Formula; Symmetry; System; Functional; Remark; Volume [Å³ per atom]; measured
SnTi₂; P6₃/mmc, No. 194; +2.4% (101̄0) biaxial strain; r²SCAN+SOC; -; 19; unstrained SnTi2 (P63/mmc): volume = 17.81 Å³/atom (diffraction)
TiHfCSi; Pm, No. 6; -; r2SCAN; -; 14; -
ordered Mg₀.₂Hg₀.₈S₀.₂Se₀.₈; R3m, No. 160; -; r2SCAN; -; 28; -
Pd₈Mo; I4/mmm, No. 139; +0.75% (001) biaxial strain; MACE-MPA-0 (machine-learned potential); -; 15; -
AlCu₇; I4/mmm, No. 139; -; HSE12; -; 12; -
In₂Pu; Cmmm, No. 65; +2.25% (100) biaxial strain; r2SCAN; "not the ground state; doubtful: it relaxed to a cell whose proportions differ from the given one's by over 8%"; 27; -
SnHfS₂Te₂; Imma, No. 74; +2.4% (001) biaxial strain; PET-MAD-S 1.6 (machine-learned potential); -; 28; -
Cd₄Sb₂S; I4/mmm, No. 139; -; BEEF-vdW; -; 30; -
AlGa₂B₂P₅; R3m, No. 160; uniaxial strain ε = -1% along [0001]; PBEsol; -; 17; -
TiHfBiKO₆; F4̄3m, No. 216; -; LDA; -; 12; -
Rh₅Ta₃; Cmmm, No. 65; -1.2% (010) biaxial strain; r2SCAN; -; 15; -
Sc₅SeP₄; R3̄m, No. 166; -; r²SCAN+rVV10; -; 19; -